Computed values

At the r²SCAN+U+rVV10 level, Cr2GeO5 (space group P-1, #2) shows a V/N of 9.8 Å^3/atom. At the DFT (r2SCAN) level, Cu3Zn2O5 (space group P1, #1) shows a V/N of 10.9 Å^3/atom. According to DFT (r2SCAN), AgTiNbO5 (space group P21/c) has a V/N of 13.7 Å^3/atom. According to r²SCAN+rVV10, K2TiO2Te (space group Cmcm) has a V/N of 23.6 Å^3/atom. According to r²SCAN+rVV10, Sc2GeSe4 (space group Fd-3m, #227) has a V/N of 25.4 Å^3/atom. According to r²SCAN+rVV10, Sb2TeS2 (space group Pnma, #62) has a V/N of 29.4 Å^3/atom. According to r²SCAN+rVV10, Al6N4Te3 (space group Cm) (no spin) has a V/N of 18.8 Å^3/atom. At the DFT (r2SCAN) level, La2NbO4 (space group P4/n, #85) shows a V/N of 16.6 Å^3/atom. At the DFT (r2SCAN) level, BaPd3Si5 (space group C2, #5) shows a V/N of 19.2 Å^3/atom. At the r²SCAN+rVV10 level, AuZn2Bi (space group P2_1/m, #11) shows a V/N of 20.1 Å^3/atom. According to DFT (r2SCAN), VO(AsO4) (space group Pnma) has a V/N of 13.0 Å^3/atom. In experiments on VO(AsO4) (P21/c), the volume is 11.92 Å³/atom (298 K, diffraction). According to DFT (r2SCAN), Fe4Ni2Pt (space group Cmmm, #65) has a V/N of 12.1 Å^3/atom. According to DFT (r2SCAN), KNiO2 (space group P-1, #2) has a V/N of 14.7 Å^3/atom. According to r²SCAN+rVV10, Sr5B2C4 (space group P4/m) has a V/N of 20.4 Å^3/atom. At the DFT (r2SCAN) level, Mn13Ir7 (space group P4/m, #83) shows a V/N of 13.9 Å^3/atom. According to DFT (r2SCAN), GeNbO4 (space group Pna2_1, #33) (spin-paired calculation) has a V/N of 11.8 Å^3/atom. At the DFT (r2SCAN) level, GeIr2O6 (space group P2/c, #13) shows a V/N of 11.0 Å^3/atom. According to r²SCAN+rVV10, La3NbS5 (space group P6_3/mcm, #193) has a V/N of 22.2 Å^3/atom. At the r²SCAN+rVV10 level, ZrOSe (space group P4/nmm, #129) shows a V/N of 14.9 Å^3/atom. At the r²SCAN+U level, CdCl2-type nickel dioxide shows a V/N of 10.3 Å^3/atom. At the DFT (r2SCAN) level, L12 Ni3Ge shows a V/N of 11.0 Å^3/atom. According to r²SCAN+rVV10, Hf2SnO6 (space group Pbcn, #60) has a V/N of 12.1 Å^3/atom. According to r²SCAN+U+rVV10, FeCrF7 (space group I4/m, #87) has a V/N of 12.1 Å^3/atom. According to vdW-DF-cx, KSbTe2 (space group C2/c) has a V/N of 38.2 Å^3/atom.